compound; space group; functional; calculated band gap [eV]; measured
SnCaN2; No. 33; evGW0; 2.74; SnCaN2 (R-3m): band gap = 2.3 eV (UV-vis diffuse reflectance)
Sn2CsSe5; No. 5; HSE06; 2.21; -
NiGeSe; No. 29; r2SCAN; 0.00; -
InGaTe5; I-4; HSE06; 1.54; -